First-principles data

cubic PbSiO$_3$ (Pm$\bar{3}$m), (111) biaxial strain, ε$_∥$ = +1.6%, ε$_⊥$ = 0
functional: WC
mean electron mass: 0.27 m_e

hexagonal NaLiBa$_2$As$_2$ (P$\bar{6}$2m)
functional: PBE+D3(BJ)
mean electron mass: 0.23 m_e

PtZrS$_4$, atomically thin sheet
functional: DFT (PBEsol)
remark: doubtful
mean electron mass: 0.53 m_e

WMoO6 (Cmm2)
functional: DFT (PBE)
remark: doubtful
mean electron mass: 0.43 m_e

trigonal BaK$_2$S$_2$ (P$\bar{3}$m1)
functional: r2SCAN+D3(BJ)
mean electron mass: 0.36 m_e

monoclinic YScIn$_2$N$_4$ (Cm)
functional: DFT (PBEsol)
mean electron mass: 0.15 m_e

ScGa2AlN4 (P-42m)
functional: SCAN
mean electron mass: 0.27 m_e

rhombohedral K$_4$ZnAs$_2$ (R$\bar{3}$m)
functional: DFT (PBEsol)
mean electron mass: 0.23 m_e

M'-type YTaO$_4$, -2.25% (001) biaxial strain
functional: GLLB-SC
mean electron mass: 2.41 m_e

rhombohedral Mg$_2$Zn$_3$O$_5$ (R$\bar{3}$m), under 9 GPa pressure
functional: DFT-LDA
mean electron mass: 0.30 m_e

rhombohedral Bi$_2$FeAlO$_6$ (R3), +2% [0001] uniaxial strain
functional: PW91
remark: doubtful
mean electron mass: 8.42 m_e

trigonal In$_3$GaTe$_2$S$_2$ (P3m1), +0.75% (0001) biaxial strain
functional: PBE+D3(BJ)
mean electron mass: 0.09 m_e

hexagonal GaN, +0.75% (0001) biaxial strain
functional: DFT (PBE)
mean electron mass: 0.15 m_e
measured: unstrained GaN (P63mc): electron mass = 0.22 m_e (300 K, experimental literature value)

tetragonal KMgSb (P4/nmm), (110) biaxial strain, ε$_∥$ = -4.5%, ε$_⊥$ = 0
functional: DFT-LDA
mean electron mass: 0.27 m_e

orthorhombic AlB$_7$N$_8$ (Imm2)
functional: PBE+D3(BJ)
remark: doubtful
mean electron mass: 0.96 m_e

orthorhombic Ta$_2$O$_5$ (Pmm2), [010] axis strained by -3.6%, remaining dimensions unchanged
functional: DFT (PBEsol)
mean electron mass: 0.61 m_e

rhombohedral LiBiSbCl (R3m), under 1 GPa pressure
functional: DFT (PBE)
mean electron mass: 0.28 m_e

WSSe, atomically thin sheet, in-plane strain: +1.6%, biaxial
functional: LAK
mean electron mass: 0.31 m_e

tetragonal AuBr (I4$_1$/amd)
functional: DFT (PBE)
mean electron mass: 0.82 m_e

ZrPtS$_2$Se$_2$, atomically thin sheet
functional: WC
mean electron mass: 0.39 m_e

monoclinic CaVAsO$_6$ (Cm), (001) biaxial strain, ε$_∥$ = +1%, ε$_⊥$ = 0
functional: r2SCAN meta-GGA
remark: doubtful
mean electron mass: 4.73 m_e

trigonal Ga$_3$PAs$_2$ (P3m1)
functional: mBJ
mean electron mass: 0.15 m_e

orthorhombic Ge$_3$SnO$_8$ (Immm)
functional: DFT (PBEsol)
mean electron mass: 0.21 m_e

rhombohedral Mg$_3$Zn$_2$O$_5$ (R$\bar{3}$m), -1.5% [0001] uniaxial strain
functional: DFT (PBE)
mean electron mass: 0.31 m_e

rhombohedral MgHgZn$_3$S$_5$ (R3m)
functional: DFT-LDA
mean electron mass: 0.15 m_e

monoclinic KBiZr$_2$O$_6$ (C2/m)
functional: DFT (PBE)
mean electron mass: 1.33 m_e

CsGaF4 (I-4m2)
functional: DFT (PBEsol)
mean electron mass: 0.59 m_e

cubic Mg$_3$CdS$_4$ (P$\bar{4}$3m), -4.5% (111) biaxial strain
functional: GLLB-SC
mean electron mass: 0.29 m_e

orthorhombic Li$_2$YTe$_2$F (Cmmm)
functional: MS2
mean electron mass: 0.34 m_e

orthorhombic MgZnSe$_2$ (Pmc2$_1$)
functional: DFT (PBE)
mean electron mass: 0.15 m_e

LiNa2CuTe2 (P-6m2)
functional: DFT (PBEsol)
mean electron mass: 0.09 m_e

orthorhombic WSnO$_4$, -2.4% (010) biaxial strain
functional: r2SCAN meta-GGA
mean electron mass: 1.30 m_e